{"compound": "Cr3Si4(110) surface", "space_group": "I4/mmm", "system": "film 4.3 angstroms in thickness", "method": "r²SCAN+SOC", "specific surface energy [J/m2]": 1.74}
{"compound": "Y5Te", "space_group": "P4/mmm", "system": "Br-on-Te substitution (BrTe), 1/4 substitution", "method": "optB88-vdW", "near-Fermi-level density of states (DOS, window half-width ≈ 0.4 eV) [states/eV per atom]": 1.351}
{"compound": "wolframite-type ScTaO4", "space_group": "P2/c", "method": "evGW@r²SCAN", "median photon energy of the optical transitions [eV]": 10.80}
{"compound": "SnInAg", "space_group": "P2/m", "system": "neutral Sn vacancy defect (VSn), 24-atom supercell", "method": "DFT (PBEsol)", "near-Fermi-level density of states (DOS, window half-width ≈ 0.4 eV) [states/eV per atom]": 0.387}
{"compound": "ZrHf3S4Se4", "space_group": "P2/m", "method": "DFT (r2SCAN)", "calculated widest band gap in the vicinity of the Fermi level [eV]": 0.780, "calculated energy gap between occupied and unoccupied states [eV]": 0.780}
{"compound": "BaTiBi3", "space_group": "P63/mmc", "system": "(10-10) surface, 19.5 Å film", "method": "DFT (r2SCAN)", "workfunction [eV]": 3.66}
{"compound": "AgAu3Ca2", "space_group": "Fmmm", "method": "PET-OMat-S (machine-learned potential)", "highest Γ-point phonon frequency of the simulation cell [cm^-1]": 201.6}
{"compound": "Rh3Al4", "space_group": "R-3m", "system": "(0001) surface, 20.2 Å film", "method": "hybrid DFT (HSE06)", "calculated energy gap [eV]": 0.00}
{"compound": "MoKCs2BrCl5", "space_group": "I4mm", "method": "PBEsol+DMFT", "largest persistent d-electron local moment in the paramagnet [μ_B]": 2.828, "highest instantaneous on-site magnetic moment of the d electrons [μ_B]": 3.014}
{"compound": "AgSc2Si2", "space_group": "P4/mbm", "system": "neutral Sc-on-Ag antisite (ScAg), relative to the pure elements, supercell of 30 atoms", "method": "hybrid DFT (HSE06)", "remark": "doubtful: it includes the strain energy of another functional's geometry", "E_f [eV]": -0.45}
{"compound": "YBa2O3F", "space_group": "P4/nmm", "system": "Sr-on-Ba substitution (SrBa) (5-fold site), 1/8 substitution", "method": "DFT (r2SCAN)", "calculated widest band gap in the vicinity of the Fermi level [eV]": 3.829, "calculated energy gap between occupied and unoccupied states [eV]": 3.829}
{"compound": "K3F2Br", "space_group": "Immm", "system": "Te-on-Br substitution (TeBr), 1/5 substitution", "method": "SOGGA", "remark": "doubtful: differences from other cells or methods may come from unequal k-meshes, smearings or other settings", "maximum spin magnetic moment on a single atom [μ_B]": 0.412}
{"compound": "CdHg2Mg2S4Se", "space_group": "Imm2", "method": "DFT-LDA", "remark": "doubtful: it includes the strain energy of another functional's geometry", "alloy formation enthalpy from the Imm2 parent compounds Cd3Mg2S4Se and Hg3Mg2S4Se [meV/atom]": 5.452}
{"compound": "Ta3Nb2VC6", "space_group": "C2/m", "system": "(010) surface, 4.7 Å film", "method": "DFT (r2SCAN)", "average nearest-neighbor distance ⟨d_NN⟩ [Å]": 2.145, "distance between the top and bottom atomic planes of the slab [Å]": 3.107, "shortest interatomic distance [Å]": 2.100}
{"compound": "Sr2MgIr4Ge3", "space_group": "P-4m2", "system": "neutral H interstitial, 30-atom cell, from the pure elements", "method": "PET-OMAD-S (machine-learned potential)", "E_f [eV]": -0.25}
{"compound": "Ga6RhLa", "space_group": "P4/mmm", "method": "DFT (PBEsol)", "near-Fermi-level density of states (DOS, window half-width ≈ 0.4 eV) [states/eV per atom]": 0.331}
{"compound": "HfGeO4", "space_group": "P4/nbm", "method": "hybrid DFT (HSE06)", "mean atomic volume [Å³ per atom]": 10.2, "measured": "HfGeO4 (I41/a): volume 10.34 Å³/atom (diffraction)"}
{"compound": "ordered ZnS0.25Se0.75", "space_group": "P-4m2", "system": "Cd-on-Zn substitution (CdZn) (next to 4 Se), 1/16 substitution", "method": "hybrid DFT (HSE06)", "calculated widest band gap in the vicinity of the Fermi level [eV]": 2.474, "calculated energy gap between occupied and unoccupied states [eV]": 2.474}
{"compound": "VK2Br6", "space_group": "C2/m", "method": "vdW-DF2", "net magnetization [Bohr magnetons per atom]": 0.11}
{"compound": "Ni5Pt5Co2", "space_group": "C2/m", "system": "Ga-on-Pt substitution (GaPt) (next to 8 Ni and 4 Pt), 1/15 substitution", "method": "DFT (r2SCAN)", "cell length a [Å]": 11.23, "b [Å]": 3.681, "lattice parameter c [Å]": 8.294, "average nearest-neighbor distance at the 12-coordinate dopant site [Å]": 2.624, "lattice volume change on a per-atom basis [%]": -0.458}
{"compound": "AgScY2(110) surface", "space_group": "P4/mmm", "system": "film 7.4 angstroms in thickness", "method": "hybrid DFT (HSE06)", "near-Fermi-level density of states (DOS, window half-width ≈ 0.2 eV) [states/eV per atom]": 1.044}
{"compound": "γ′-Co3Ti", "method": "DFT (r2SCAN)", "remark": "doubtful", "near-Fermi-level density of states (DOS, window half-width ≈ 0.4 eV) [states/eV per atom]": 0.747, "spin polarization P close to the Fermi level [%]": -89.71, "maximum spin magnetic moment on a single atom [μ_B]": 1.296}
{"compound": "Ru3Nb(100) surface", "space_group": "I4/mmm", "system": "film 5.8 angstroms in thickness", "method": "optB88-vdW", "remark": "doubtful: it includes the strain energy of another functional's geometry", "specific surface energy [J/m2]": 2.88}
{"compound": "BaMg6Ga4", "space_group": "P-6m2", "method": "hybrid DFT (HSE06)", "near-Fermi-level density of states (DOS, window half-width ≈ 0.4 eV) [states/eV per atom]": 0.271}
{"compound": "Mg3Ag2Y2", "space_group": "C2/m", "method": "r²SCAN+D3(BJ)-ATM+SOC", "mean atomic volume [Å³ per atom]": 22.9}
{"compound": "SnGe7Se7Te", "space_group": "Pmm2", "system": "neutral Se vacancy defect (VSe) (site 3 of 5), 32-atom supercell", "method": "DFT (PBEsol)", "total spin moment m_s of the cell [μ_B]": 0.057, "maximum spin magnetic moment on a single atom [μ_B]": 0.005}
{"compound": "CaCu6Si2", "space_group": "P4/mmm", "system": "neutral Ca-on-Si antisite, 36-atom cell, from the pure elements", "method": "SevenNet-0 (machine-learned potential)", "E_f [eV]": 2.50}
{"compound": "NiCu7Zn4", "space_group": "P-1", "system": "neutral Zn vacancy (site 2 of 2), 24-atom cell", "method": "DFT (PBEsol)", "near-Fermi-level density of states (DOS, window half-width ≈ 0.4 eV) [states/eV per atom]": 0.359}
{"compound": "Au2Pd(10-11) surface", "space_group": "R-3m", "system": "film 6.1 angstroms in thickness", "method": "r²SCAN+SOC", "remark": "doubtful: it includes the strain energy of another functional's geometry", "specific surface energy [J/m2]": 1.40}
{"compound": "ordered In0.25Al0.75As(11-20) surface", "space_group": "P3m1", "system": "film 6.1 angstroms in thickness", "method": "hybrid DFT (HSE06)", "specific surface energy [J/m2]": 0.68}
{"compound": "Pd3Mo(100) surface", "space_group": "I4/mmm", "system": "film 3.8 angstroms in thickness", "method": "rev-vdW-DF2", "remark": "doubtful: it includes the strain energy of another functional's geometry", "specific surface energy [J/m2]": 2.23}
{"compound": "PtSe", "space_group": "Fm-3m", "method": "SevenNet-l3i5 (machine-learned potential)", "mean atomic volume [Å³ per atom]": 18.7}